Calculated properties

When ordered FeGe0.5Si0.5 (P4/mmm, tetragonal) is calculated with r2SCAN meta-GGA, the volume is 10.9 Å³/atom.

We ran DFT (PBEsol) on a (1 1 0) slab of LiCdBO3 (lithium cadmium borate) (P-1, triclinic) (8.8 Å thick layer) and found that its electron affinity is 2.93 eV.

We ran r²SCAN+SOC on an Ag substitutional on In (AgIn) (4-fold site) in In3 La2 Mg1 Zn4 (C222, orthorhombic) (1/9 substitution) and found that its substitution energy is 0.94 eV.

We ran SOGGA on a (0 0 1) slab of In1 Pt4 (Imma, orthorhombic) (13.9 Å thick layer) and found that its work function is 4.72 eV.

When CsRbMnI6 (F-43m) is calculated with r²SCAN+rVV10, the magnetic moment is 0.33 μB/atom.

When a Mn substitutional on Te (MnTe) (3-fold site) in As2 Ge1 Te4 (R-3m, rhombohedral) (1/16 substitution) is calculated with r²SCAN+rVV10 (remark: doubtful: the moment doesn't fit the electron count, so bands are partly filled on this k-mesh), the net spin moment of the cell is 3.593 μB and the largest spin moment on one atom is 4.083 μB.

We ran rev-vdW-DF2 on ordered Hf0.25Zr0.75C (R-3m, rhombohedral) and found that its density of states within about 0.4 eV of the Fermi level is 0.158 states/eV per atom.

We ran DFT (PBEsol) on a (1 0 0) slab of Fe8 Pt1 (I4/mmm, tetragonal) (12.8 Å thick layer) and found that its density of states within about 0.2 eV of the Fermi level is 1.032 states/eV per atom, its spin polarisation near the Fermi level is -23.79 % and its largest spin moment on one atom is 2.957 μB.

When Co3 Hf4 Ir4 Ni1 Zr4 (P-43m, cubic) is calculated with HSE06 hybrid DFT (remark: not the ground state), the volume is 17.2 Å³/atom.

We ran DFT (PBEsol) on a neutral As-on-Pd antisite (site 2 of 3) in La2Pd4As3P (P-4m2) (40-atom cell, from the pure elements) and found that its formation energy is 1.73 eV.

When ordered HfS1.5Se0.5 (P21/m, monoclinic) is calculated with HISS, the calculated smallest direct gap is 1.976 eV and the hole mass (harmonic mean over directions) is 0.340 m_e.

We ran r2SCAN meta-GGA on a neutral Sn vacancy (VSn) (site 3 of 3) in ordered Sn0.3125Ge0.6875 (P-4m2, tetragonal) (32 atoms per supercell) and found that its calculated gap between filled and empty levels is 0.000 eV.

We ran DFT (PBEsol) on RbMgMnCl6 (C2) and found that its shear modulus (Hill average) is 7.79 GPa, its Young's modulus (Hill average) is 20.37 GPa, its largest spin moment on one atom is 3.563 μB, its Poisson's ratio (Hill average) is 0.307, its longitudinal speed of sound in a polycrystal is 3.358 km/s and its transverse speed of sound in a polycrystal is 1.772 km/s.

We ran WC on SrN6 (Fddd) and found that its calculated widest gap near the Fermi level is 3.719 eV and its calculated gap between filled and empty levels is 3.719 eV.

We ran SOGGA on the (110) surface of SrV3O8 (C2/m) (14.0 Å film) and found that its largest spin moment on one atom is 0.828 μB.

We ran MS0 on HfAuZn4 (P6/mmm) (remark: doubtful: it includes the strain energy of another functional's geometry) and found that its formation energy is -0.27 eV/atom.

When Al2 Fe1 Ta6 (P-62m, hexagonal) is calculated with DFT (PBEsol), the volume is 16.5 Å³/atom.

When a (11-20) slab of Co1 Ni3 Pt1 (R3m, rhombohedral) (3.9 Å thick layer) is calculated with HSEsol, the calculated band gap is 0.00 eV.

We ran PBEsol+SOC on C15 LaCo2 (Fd-3m, cubic) and found that its density of states within about 0.4 eV of the Fermi level is 1.386 states/eV per atom, its largest spin moment on one atom is 0.763 μB and its largest orbital moment on one atom, in size is 0.066 μB.

We ran r²SCAN+SOC on a P substitutional on O (PO) (4-fold site) in Ba1 F1 O2 (R3m, rhombohedral) (1/16 substitution) and found that its density of states within about 0.4 eV of the Fermi level is 0.753 states/eV per atom.

When Hf3 N6 Ta1 Zr2 (P3m1, trigonal) is calculated with HSE06 hybrid DFT, the formation energy is -1.66 eV/atom.

When a neutral In vacancy (VIn) (site 1 of 7) in As1 In7 P6 (P1, triclinic) (28 atoms per supercell) is calculated with TM, the calculated widest gap near the Fermi level is 0.636 eV and the calculated gap between filled and empty levels is 0.000 eV.

We ran DFT (PBEsol) on MnFe3Al2B4 (Cm) and found that its magnetic moment is 0.43 μB/atom. When Fe0.75Mn0.25Al0.5B (alloy, Cmmm) is measured, the saturation moment per atom is 0.36 μB (2 K, SQUID saturation magnetization).

We ran OFR2 on B1 Co2 La1 P1 (I4mm, tetragonal) and found that its density of states within about 0.4 eV of the Fermi level is 0.609 states/eV per atom.